{"compound": "In1 Te1", "space_group": "Fm-3m, no. 225", "system": "-2% axial strain in the [001] direction", "method": "PW91", "density of states within about 0.2 eV of the Fermi energy [states/eV per atom]": 0.500, "mean Fermi velocity ⟨v_F⟩ [10⁵ m/s]": 9.085}
{"compound": "α-Pt2Si", "method": "PBE", "density of states within about 0.2 eV of the Fermi energy [states/eV per atom]": 0.262, "mean Fermi velocity ⟨v_F⟩ [10⁵ m/s]": 10.14}
{"compound": "Pt2 Si3", "space_group": "P63/mmc, no. 194", "system": "+2% axial strain in the [1-100] direction", "method": "LAK", "density of states within about 0.2 eV of the Fermi energy [states/eV per atom]": 0.252}
{"compound": "Mn2 P1 Sb1 Se6", "system": "two-dimensional structure", "method": "PBE", "remark": "not the ground state", "density of states within about 0.2 eV of the Fermi energy [states/eV per atom]": 0.348, "spin polarization P close to the Fermi level [%]": 71.09, "highest spin magnetic moment among all atomic sites [μB]": 3.685}
{"compound": "RuFe2Pd", "space_group": "P4/mmm", "system": "+0.75% biaxial strain in the (100) plane", "method": "PBEsol", "remark": "not the ground state", "density of states within about 0.2 eV of the Fermi energy [states/eV per atom]": 1.573, "spin polarization P close to the Fermi level [%]": -26.75, "highest spin magnetic moment among all atomic sites [μB]": 2.796, "E_strained − E_unstrained [meV per atom]": 0.276, "avg. in-plane stress (+ = tension) [GPa]": 0.500}
{"compound": "delta′-NbN", "space_group": "P63/mmc", "method": "PBEsol", "density of states within about 0.2 eV of the Fermi energy [states/eV per atom]": 0.200}
{"compound": "Al2 Cu1 Pt1", "space_group": "P4mm, no. 99", "method": "WC", "density of states within about 0.2 eV of the Fermi energy [states/eV per atom]": 0.256, "mean Fermi velocity ⟨v_F⟩ [10⁵ m/s]": 8.432}
{"compound": "rock-salt VC", "space_group": "Fm-3m", "system": "-1% biaxial strain in the (001) plane", "method": "LDA", "density of states within about 0.2 eV of the Fermi energy [states/eV per atom]": 0.521, "mean Fermi velocity ⟨v_F⟩ [10⁵ m/s]": 4.963, "E_strained − E_unstrained [meV per atom]": 5.140, "avg. in-plane stress (+ = tension) [GPa]": -8.770}
{"compound": "Co2 Pd4 Si3", "space_group": "Amm2, no. 38", "method": "LDA", "density of states within about 0.2 eV of the Fermi energy [states/eV per atom]": 0.653, "highest spin magnetic moment among all atomic sites [μB]": 0.000}
{"compound": "Mo1 Ru3 Si3 V2", "space_group": "Amm2, no. 38", "system": "at the lattice parameters of Ta2MoRu3Si3", "method": "r²SCAN+rVV10", "density of states within about 0.2 eV of the Fermi energy [states/eV per atom]": 0.924}
{"compound": "Mo1 S2 Se2 Sn1", "space_group": "P3m1, no. 156", "system": "+0.8% (0001) biaxial strain", "method": "PBE+D3(BJ)", "density of states within about 0.2 eV of the Fermi energy [states/eV per atom]": 0.228, "E_strained − E_unstrained [meV per atom]": 1.272, "avg. in-plane stress (+ = tension) [GPa]": 1.251}
{"compound": "Cd1 Sn1 Te2", "space_group": "R-3m, no. 166", "system": "external pressure of 3 GPa", "method": "PBEsol", "density of states within about 0.2 eV of the Fermi energy [states/eV per atom]": 0.288, "mean Fermi velocity ⟨v_F⟩ [10⁵ m/s]": 7.154}
{"compound": "CuAg2Sn", "space_group": "Fm-3m", "method": "MS2", "density of states within about 0.2 eV of the Fermi energy [states/eV per atom]": 0.214, "mean Fermi velocity ⟨v_F⟩ [10⁵ m/s]": 12.27}
{"compound": "Pt1 Se4 Sn1", "space_group": "P-3m1, no. 164", "system": "uniaxial [11-20] strain of +1.5%, laterally clamped", "method": "LDA", "density of states within about 0.2 eV of the Fermi energy [states/eV per atom]": 0.199}
{"compound": "Mg5Pb", "space_group": "R32", "method": "LDA", "density of states within about 0.2 eV of the Fermi energy [states/eV per atom]": 0.432}
{"compound": "Ni1 Ta1", "space_group": "P4/nmm, no. 129", "system": "external pressure of 7.5 GPa", "method": "r2SCAN", "density of states within about 0.2 eV of the Fermi energy [states/eV per atom]": 0.498, "mean Fermi velocity ⟨v_F⟩ [10⁵ m/s]": 4.857}
{"compound": "Nb2 P3 Ta1", "space_group": "I4/mmm, no. 139", "system": "external pressure of 8 GPa", "method": "LAK", "density of states within about 0.2 eV of the Fermi energy [states/eV per atom]": 0.661}
{"compound": "Br2 Cr1 O2 Ti1", "space_group": "Pmm2, no. 25", "system": "at the lattice parameters of TiCrO2Cl2", "method": "LDA", "density of states within about 0.2 eV of the Fermi energy [states/eV per atom]": 0.636, "spin polarization P close to the Fermi level [%]": 86.15, "highest spin magnetic moment among all atomic sites [μB]": 3.062}
{"compound": "β-FeB", "space_group": "Pnma, no. 62", "method": "LDA", "density of states within about 0.2 eV of the Fermi energy [states/eV per atom]": 0.823, "spin polarization P close to the Fermi level [%]": -76.81, "highest spin magnetic moment among all atomic sites [μB]": 1.145, "expt.": "ordered moment 1.1 μB (for Fe, 4 K, magnetisation)"}
{"compound": "Ge1 Si3 Ti1 V1", "space_group": "C2, no. 5", "system": "-3.6% axial strain in the [100] direction", "method": "PBE", "density of states within about 0.2 eV of the Fermi energy [states/eV per atom]": 0.384, "E_strained − E_unstrained [meV per atom]": 18.24, "σ_uniaxial (tensile > 0) [GPa]": -11.75}
{"compound": "Ni3Ga4", "space_group": "C2/m", "system": "on the lattice of Ni3Al4", "method": "WC", "density of states within about 0.2 eV of the Fermi energy [states/eV per atom]": 0.491}
{"compound": "alpha-Sn", "space_group": "Fd-3m", "system": "+0.8% uniaxial strain along [001]", "method": "PBE", "density of states within about 0.2 eV of the Fermi energy [states/eV per atom]": 0.088}
{"compound": "Al1 Cu2 Pt1", "space_group": "Cmmm, no. 65", "system": "at the lattice parameters of NiCu2Al", "method": "vdW-DF-cx", "density of states within about 0.2 eV of the Fermi energy [states/eV per atom]": 0.349, "mean Fermi velocity ⟨v_F⟩ [10⁵ m/s]": 7.135}
{"compound": "Au1 Sb4", "space_group": "C2/c, no. 15", "method": "LDA", "density of states within about 0.2 eV of the Fermi energy [states/eV per atom]": 0.450}
{"compound": "C2 Nb4 P1 S1", "space_group": "P-6m2, no. 187", "system": "+1.2% (0001) biaxial strain", "method": "SCAN", "density of states within about 0.2 eV of the Fermi energy [states/eV per atom]": 0.378}
{"compound": "Co2 Mo1", "space_group": "Fd-3m, no. 227", "system": "at the lattice parameters of NbCo2", "method": "PBEsol", "density of states within about 0.2 eV of the Fermi energy [states/eV per atom]": 1.608, "spin polarization P close to the Fermi level [%]": -32.37, "modulus of rigidity (Hill average) [GPa]": 112.6, "Hill-averaged Young's modulus [GPa]": 288.0, "elastic modulus C11 [GPa]": 360.5, "elastic modulus C12 [GPa]": 145.9}
{"compound": "N1 Nb1 Ta1", "space_group": "P3m1, no. 156", "method": "PBE", "density of states within about 0.2 eV of the Fermi energy [states/eV per atom]": 0.398, "mean Fermi velocity ⟨v_F⟩ [10⁵ m/s]": 6.170}
{"compound": "N3 Ti2 Zr1", "space_group": "I4/mmm, no. 139", "system": "-4.5% axial strain in the [100] direction", "method": "PBEsol", "density of states within about 0.2 eV of the Fermi energy [states/eV per atom]": 0.369, "E_strained − E_unstrained [meV per atom]": 29.84, "σ_uniaxial (tensile > 0) [GPa]": -20.66}
{"compound": "Ag1 Al3", "space_group": "Pm-3m, no. 221", "method": "SCAN", "density of states within about 0.2 eV of the Fermi energy [states/eV per atom]": 0.346, "mean Fermi velocity ⟨v_F⟩ [10⁵ m/s]": 12.97}
{"compound": "CsCl-type CaTl", "space_group": "Pm-3m", "method": "PBEsol", "density of states within about 0.2 eV of the Fermi energy [states/eV per atom]": 0.485, "mean Fermi velocity ⟨v_F⟩ [10⁵ m/s]": 9.149, "free-carrier plasma energy averaged over all directions [eV]": 6.451, "ρ_0λ averaged over transport directions [10⁻¹⁶ Ω m²]": 11.66}
{"compound": "InSbSeTe2", "space_group": "Imm2", "system": "+2.4% biaxial strain in the (001) plane, other dimensions held", "method": "PBEsol", "density of states within about 0.2 eV of the Fermi energy [states/eV per atom]": 0.458, "avg. in-plane stress (+ = tension) [GPa]": 2.540}
{"compound": "LiZn", "space_group": "Pm-3m", "method": "PBE", "density of states within about 0.2 eV of the Fermi energy [states/eV per atom]": 0.302, "mean Fermi velocity ⟨v_F⟩ [10⁵ m/s]": 10.80}